Calculated properties

When HfNbC2 [R-3m] is calculated with PBE, the calculated density is 10.34 g/cm³, the average distance from each atom to its closest neighbor is 2.268 Å, the length of lattice vector a is 3.221 Å, the c is 15.84 Å and the mean distance between the hafnium site and the 6 closest atoms is 2.307 Å.
We ran rev-vdW-DF2 on BSb [P-6m2] and found that its calculated density is 4.816 g/cm³, its average distance from each atom to its closest neighbor is 2.157 Å, its length of lattice vector a is 3.736 Å and its mean distance between the antimony site and the 3 closest atoms is 2.157 Å.
We ran PBEsol on SnHfO4 [I41/amd] and found that its calculated density is 7.785 g/cm³, its average distance from each atom to its closest neighbor is 1.967 Å, its length of lattice vector a is 6.734 Å, its c is 6.795 Å and its mean distance between the tin site and the 4 closest atoms is 1.942 Å.
When MgSiAs2 [Pna21] is calculated with PBEsol, the calculated density is 3.575 g/cm³, the average distance from each atom to its closest neighbor is 2.412 Å, the length of lattice vector a is 6.838 Å, the lattice parameter b is 8.332 Å, the c is 6.596 Å and the mean distance between the arsenic site and the 4 closest atoms is 2.489 Å.
We ran PBE on Mn5CdS6 [C2/m] (remark: not the ground state) and found that its calculated density is 4.557 g/cm³, its average distance from each atom to its closest neighbor is 2.536 Å, its length of lattice vector a is 13.48 Å, its lattice parameter b is 3.663 Å, its c is 8.864 Å and its conventional-cell β is 105.3 degrees.
When Al2ScB3N6 [P-6m2] is calculated with r2SCAN+D3(BJ), the calculated density is 2.363 g/cm³, the average distance from each atom to its closest neighbor is 1.705 Å, the length of lattice vector a is 2.951 Å, the c is 20.08 Å and the mean distance between the scandium site and the 3 closest atoms is 1.703 Å.
We ran PBEsol on Ni3Ir3FeMn [P-4m2] and found that its calculated density is 14.85 g/cm³, its average distance from each atom to its closest neighbor is 2.550 Å, its length of lattice vector a is 3.631 Å, its c is 7.325 Å and its mean distance between the iridium site and the 12 closest atoms is 2.583 Å.
When InGa2P3 [P3m1] is calculated with PBEsol, the calculated density is 4.404 g/cm³, the average distance from each atom to its closest neighbor is 2.380 Å, the length of lattice vector a is 3.946 Å, the c is 9.708 Å and the mean distance between the indium site and the 4 closest atoms is 2.494 Å.
When alpha-Sn [Fd-3m] is calculated with PBEsol, the calculated density is 5.683 g/cm³, the average distance from each atom to its closest neighbor is 2.824 Å, the length of lattice vector a is 6.522 Å and the mean distance between the tin site and the 4 closest atoms is 2.824 Å. As measured, it has a density of 5.75 g/cm³ (gray tin) and a = 6.489 Å (α (gray tin, diamond cubic), 298 K).
When ZnBa2N2 [I4/mmm] is calculated with PBEsol, the calculated density is 5.516 g/cm³, the average distance from each atom to its closest neighbor is 2.143 Å, the length of lattice vector a is 4.149 Å, the c is 12.87 Å and the mean distance between the barium site and the 5 closest atoms is 2.876 Å. When ZnBa2N2 (I4/mmm) is measured, a = 4.152, c = 13.055 Å (diffraction).
When Hf2Si3C5 [R3m] is calculated with PBEsol, the calculated density is 6.469 g/cm³, the average distance from each atom to its closest neighbor is 1.819 Å, the length of lattice vector a is 3.218 Å, the c is 43.05 Å and the average distance from the Hf site to its first coordination shell is 2.121 Å.
We ran PBEsol on WSMoO9 [P2/m] and found that its calculated density is 4.861 g/cm³, its average distance from each atom to its closest neighbor is 1.758 Å, its length of lattice vector a is 6.827 Å, its lattice parameter b is 3.722 Å, its c is 6.833 Å and its conventional-cell β is 116.3 degrees.
We ran r2SCAN on BaPbSn2O6 [P4/mmm] and found that its calculated density is 8.118 g/cm³, its average distance from each atom to its closest neighbor is 2.219 Å, its length of lattice vector a is 4.109 Å, its c is 8.211 Å and its mean distance between the lead site and the 12 closest atoms is 2.894 Å.
When Zr3Si3N8 [Pm] is calculated with PBE, the calculated density is 4.034 g/cm³, the average distance from each atom to its closest neighbor is 1.833 Å, the length of lattice vector a is 8.208 Å, the lattice parameter b is 3.176 Å, the c is 8.315 Å and the conventional-cell β is 116.8 degrees.
When Co2Cr [I4/mmm] is calculated with PBEsol, the calculated density is 9.159 g/cm³, the average distance from each atom to its closest neighbor is 2.436 Å, the length of lattice vector a is 2.442 Å, the c is 10.33 Å and the mean distance between the cobalt site and the 8 closest atoms is 2.439 Å.
When NbLaSr2O6 [I4/m] is calculated with PBEsol, the calculated density is 5.595 g/cm³, the average distance from each atom to its closest neighbor is 2.144 Å, the length of lattice vector a is 5.887 Å, the c is 8.617 Å and the mean distance between the lanthanum site and the 6 closest atoms is 2.351 Å.
When Ge2BiSc3Te8 [Pm] is calculated with r2SCAN, the calculated density is 5.272 g/cm³, the average distance from each atom to its closest neighbor is 2.851 Å, the length of lattice vector a is 7.298 Å, the lattice parameter b is 4.236 Å, the c is 15.39 Å and the conventional-cell β is 90.48 degrees.
We ran PBEsol on NiFeSbBr [P3m1] and found that its calculated density is 7.560 g/cm³, its average distance from each atom to its closest neighbor is 2.562 Å, its length of lattice vector a is 3.863 Å, its c is 5.374 Å and its mean distance between the antimony site and the 6 closest atoms is 2.577 Å.
When VTeSe [P3m1] is calculated with PBE+D3(BJ), the calculated density is 6.725 g/cm³, the average distance from each atom to its closest neighbor is 2.543 Å, the length of lattice vector a is 3.443 Å, the c is 6.192 Å and the mean distance between the vanadium site and the 6 closest atoms is 2.580 Å.
We ran PBE on Ti2CO [R-3m] and found that its calculated density is 5.078 g/cm³, its average distance from each atom to its closest neighbor is 2.131 Å, its length of lattice vector a is 3.037 Å, its c is 15.20 Å and its mean distance between the titanium site and the 6 closest atoms is 2.165 Å.
We ran PBE on HgIr3N [Pm-3m] and found that its calculated density is 18.27 g/cm³, its average distance from each atom to its closest neighbor is 2.252 Å, its length of lattice vector a is 4.159 Å and its mean distance between the mercury site and the 12 closest atoms is 2.941 Å.
When SiPb [P63/mmc] is calculated with PBE, the calculated density is 7.629 g/cm³, the average distance from each atom to its closest neighbor is 2.962 Å, the length of lattice vector a is 3.967 Å, the c is 7.515 Å and the min. NN distance for Pb is 2.962 Å.
We ran PBE+D3(BJ) on PtZrS2Se2 [P-3m1] and found that its calculated density is 6.833 g/cm³, its average distance from each atom to its closest neighbor is 2.537 Å, its length of lattice vector a is 3.634 Å, its c is 10.80 Å and its mean distance between the zirconium site and the 6 closest atoms is 2.668 Å.
We ran PBEsol on Al3BN4 [P-43m] (+3.6% biaxial strain in the (001) plane) and found that its calculated density is 3.219 g/cm³, its average distance from each atom to its closest neighbor is 1.757 Å, its shortest B–neighbor distance in the first coordination shell is 1.670 Å, its largest B–ligand distance in the first coordination shell is 1.670 Å and its (001) out-of-plane strain is -3.846 %.